{"formula": "rock-salt TiC", "sg": "Fm-3m", "case": "at 2.5 GPa", "xc": "PBE", "remark": "without LO-TO splitting", "top optical phonon [cm⁻¹]": 524}
{"formula": "rock-salt YAs", "sg": "Fm-3m", "case": "-2.25% uniaxial strain along [001], other dimensions held", "xc": "PBE", "remark": "without LO-TO splitting", "top optical phonon [cm⁻¹]": 206}
{"formula": "tetragonal Mg2ZnAs2", "sg": "I4/mmm", "xc": "PET-OMat-S (machine-learned potential)", "remark": "without LO-TO splitting", "top optical phonon [cm⁻¹]": 315}
{"formula": "2H-CuAlO2", "sg": "P63/mmc", "xc": "rigid-ion Morse (force field)", "remark": "without LO-TO splitting", "top optical phonon [cm⁻¹]": 979, "measured": "CuAlO2 (rhombohedral delafossite, R-3m): highest zone-centre phonon 767.2 cm⁻¹ (Raman spectroscopy)"}
{"formula": "hexagonal ZrSiO4", "sg": "P6_3mc", "xc": "MACE-MPA-0 (machine-learned potential)", "remark": "without LO-TO splitting", "top optical phonon [cm⁻¹]": 980, "measured": "ZrSiO4 (zircon, tetragonal, I41/amd): highest zone-centre phonon 1008 cm⁻¹ (Raman spectroscopy)"}
{"formula": "ZrHf3O8", "sg": "P2/m", "xc": "MACE-MPA-0 (machine-learned potential)", "remark": "without LO-TO splitting", "top optical phonon [cm⁻¹]": 745}
{"formula": "trigonal Cd3Mg3S5Te", "sg": "P3m1", "xc": "PET-OMat-S (machine-learned potential)", "remark": "without LO-TO splitting", "top optical phonon [cm⁻¹]": 368}
{"formula": "orthorhombic TiTaAl2", "sg": "Pmmm", "xc": "SevenNet-l3i5 (machine-learned potential)", "remark": "without LO-TO splitting", "top optical phonon [cm⁻¹]": 310}
{"formula": "Ge2Sn2S3Se", "sg": "Cm", "xc": "SevenNet-l3i5 (machine-learned potential)", "remark": "without LO-TO splitting", "top optical phonon [cm⁻¹]": 244}
{"formula": "Sr2HfPbO6", "sg": "P4/mmm", "xc": "MACE-MPA-0+D3(BJ) (machine-learned potential)", "remark": "without LO-TO splitting", "top optical phonon [cm⁻¹]": 736}
{"formula": "rhombohedral Lu2O3", "sg": "R-3c", "xc": "PBEsol", "remark": "without LO-TO splitting", "top optical phonon [cm⁻¹]": 603, "measured": "Lu2O3 (Ia-3): highest zone-centre phonon 612 cm⁻¹ (Raman)"}
{"formula": "tetragonal ThRu2Ge2", "sg": "I4/mmm", "xc": "PBEsol", "remark": "without LO-TO splitting", "top optical phonon [cm⁻¹]": 290}
{"formula": "tetragonal TaSbSe5", "sg": "I4mm", "xc": "MACE-MPA-0 (machine-learned potential)", "remark": "without LO-TO splitting", "top optical phonon [cm⁻¹]": 253}
{"formula": "monoclinic P3Sb", "sg": "Pm", "xc": "PET-OMAD-S (machine-learned potential)", "remark": "without LO-TO splitting", "top optical phonon [cm⁻¹]": 385}
{"formula": "cubic perovskite CsMgF3", "xc": "LDA", "remark": "without LO-TO splitting", "top optical phonon [cm⁻¹]": 343}
{"formula": "monoclinic Co3Cu5", "sg": "P2/m", "xc": "SevenNet-0 (machine-learned potential)", "remark": "without LO-TO splitting", "top optical phonon [cm⁻¹]": 247}
{"formula": "zinc-blende InAs", "sg": "F-43m", "xc": "PET-MAD-S 1.6+D3(BJ) (machine-learned potential)", "remark": "without LO-TO splitting", "top optical phonon [cm⁻¹]": 211, "measured": "highest zone-centre phonon 215 cm⁻¹ (polycrystal, far-infrared reflectivity)"}
{"formula": "hexagonal TiMoN2", "sg": "P6_3/mmc", "case": "(0001) in-plane biaxial strain of -3%", "xc": "r²SCAN", "remark": "without LO-TO splitting", "top optical phonon [cm⁻¹]": 625}
{"formula": "tetragonal YGaN2", "sg": "P-4m2", "xc": "PBE", "remark": "without LO-TO splitting", "top optical phonon [cm⁻¹]": 583}
{"formula": "LuCrO3", "sg": "Pnma", "xc": "PBEsol", "remark": "not the ground state; without LO-TO splitting", "top optical phonon [cm⁻¹]": 646}
{"formula": "L12 ScIn3", "case": "-1.2% uniaxial strain parallel to [111]", "xc": "PBEsol", "remark": "without LO-TO splitting", "top optical phonon [cm⁻¹]": 196}
{"formula": "trigonal CaGaGeH", "sg": "P3m1", "case": "+2% (0001) biaxial strain, out-of-plane dimension fixed", "xc": "PBE", "remark": "without LO-TO splitting", "top optical phonon [cm⁻¹]": 1142}
{"formula": "SnSi3CGe3", "sg": "Pmm2", "xc": "PET-OMAD-S (machine-learned potential)", "remark": "without LO-TO splitting", "top optical phonon [cm⁻¹]": 704}
{"formula": "CsCl-type LiAg", "sg": "Pm-3m", "case": "+2% uniaxial strain along [110]", "xc": "PBE", "remark": "without LO-TO splitting", "top optical phonon [cm⁻¹]": 318}
{"formula": "trigonal MgHg2S2Se", "sg": "P3m1", "xc": "SevenNet-l3i5 (machine-learned potential)", "remark": "without LO-TO splitting", "top optical phonon [cm⁻¹]": 287}
{"formula": "monoclinic Ga4SeS3", "sg": "Pm", "xc": "PBEsol", "remark": "without LO-TO splitting", "top optical phonon [cm⁻¹]": 378}
{"formula": "KLaZrTiO6", "sg": "P2/m", "xc": "MACE-MPA-0 (machine-learned potential)", "remark": "without LO-TO splitting", "top optical phonon [cm⁻¹]": 759}
{"formula": "monoclinic B2Al2N3P", "sg": "Pm", "xc": "PBEsol", "remark": "without LO-TO splitting", "top optical phonon [cm⁻¹]": 926}
{"formula": "beta-Si3N4", "sg": "P63/m", "case": "-1.2% biaxial strain in the (0001) plane", "xc": "MACE-MPA-0+D3(BJ) (machine-learned potential)", "remark": "without LO-TO splitting", "top optical phonon [cm⁻¹]": 1034, "measured": "unstrained Si3N4 (beta, P63/m): highest zone-centre phonon 1045 cm⁻¹ (ceramic, 300 K, micro-Raman)"}
{"formula": "Sb2Te3", "case": "2D form, under an in-plane biaxial strain of +0.5%", "xc": "LDA", "remark": "without LO-TO splitting", "top optical phonon [cm⁻¹]": 177}
{"formula": "CV2", "sg": "P-3m1", "xc": "MACE-MPA-0 (machine-learned potential)", "remark": "without LO-TO splitting", "top optical phonon [cm⁻¹]": 558}
{"formula": "rhombohedral LuGaAl2O6", "sg": "R3", "xc": "PBE", "remark": "without LO-TO splitting", "top optical phonon [cm⁻¹]": 674}